compound; space group; system; method; remark; result; expt.
orthorhombic AgAu2 intermetallic; Cmcm, orthorhombic; -; GGA-PBE; -; formation enthalpy -0.05 eV per atom; -
tin bromide (SnBr2); -; atomically thin sheet; LDA; without LO-TO splitting; highest Γ-point phonon frequency 178 cm-1; -
hexagonal tungsten nitride (WN); P6_3mc, hexagonal; hexagonal wurtzite as starting point; PET-OMAD-S (machine-learned potential); -; volume 11.5 A^3/atom; WN (P-6m2): volume = 10.23 Å³/atom (diffraction)
tetragonal hafnium niobium nitride (HfNbN2); P4/mmm, tetragonal; with the lattice vectors of HfZrN2; PET-OMat-S (machine-learned potential); -; "elastic modulus C44 68.55 GPa; Hill-averaged Poisson ratio 0.303; speed of sound (longitudinal, polycrystalline) 5.849 km/s; polycrystalline transverse sound velocity 3.110 km/s; elastic-constant Debye temperature TD 453.4 K"; -
B1 ScN; -; +2% [001] uniaxial strain; AM05; -; volume 11.3 A^3/atom; unstrained ScN (Fm-3m): volume = 10.94 Å³/atom (diffraction)
rhombohedral PbSnSTe; R3m, rhombohedral; -0.5% isotropic strain within the (0001) plane; GGA-PBEsol; -; out-of-plane strain normal to (0001) 0.538 %; -
Sr3CoNb2O9; C2; -; PBE+U; -; net spin moment 0.20 μB per atom; -
LiBiO3; R-3c; -; GGA-PBE; -; volume 12.4 A^3/atom; -
monoclinic Hf4Zr4C3N5; Cm, monoclinic; shear strain of +1.8% between the [100] and [010] directions; GGA-PBEsol; -; "mean nearest-neighbor separation 2.255 angstrom; distance from carbon to the closest atom in its first coordination shell 2.246 angstrom; maximum first-shell C–neighbour separation r_max 2.331 angstrom"; -
tetragonal potassium copper manganese fluoride (K4CuMnF8); P4/mmm, tetragonal; -; r²SCAN; -; largest local spin magnetic moment μ_spin 4.570 μB; -
trigonal Co2Pd intermetallic; P-3m1, trigonal; -0.75% isotropic strain within the (0001) plane; MACE-MPA-0 (machine-learned potential); -; "energy relative to the unstrained structure 1.826 meV/atom; mean in-plane normal stress in the tension-positive convention -3.154 GPa"; -
rhombohedral indium gallium yttrium nitride (In3GaYN5); R3m, rhombohedral; -; GGA-PBE; -; "ρ 6.052 g cm⁻³; mean nearest-neighbor separation 2.131 angstrom; lattice parameter a 3.540 angstrom; c-axis lattice parameter 43.47 angstrom; average distance from the Y site to its 4 nearest neighbors 2.222 angstrom"; -
tetragonal cobalt palladium silicide (Co2Pd3Si10); I4/mmm, tetragonal; with the lattice vectors of Co2Ni3Si10; revTPSS; -; density of states N(E) averaged over approximately EF ± 0.4 eV 0.149 states/eV per atom; -
orthorhombic Re3Fe3Ni2 intermetallic; Amm2, orthorhombic; -; GGA-PBEsol; -; calculated energy gap 0.00 eV; -
orthorhombic lutetium yttrium aluminum oxide (LuYAl2O6); Pmma, orthorhombic; Pmma ordered phase, 67% dissimilar pairs; SevenNet-l3i5 (machine-learned potential); -; volume 10.3 A^3/atom; -
hexagonal ScMg2Se3F; P-6m2, hexagonal; -1.5% isotropic strain within the (0001) plane; rSCAN; -; volume 17.9 A^3/atom; -